Within DFT (PBEsol), a sheet of Bi4Sb2Te9 is found to have an electron affinity of 4.41 eV. Within HSE06@PBE, the α-GaN (10-10) surface (11.0 Å thick layer) is found to have an electron affinity of 3.69 eV. In the lab, the (10-10) surface of GaN (P63mc) shows an electron affinity of 4.06 eV ((10-10) face, scanning tunnelling spectroscopy in vacuum).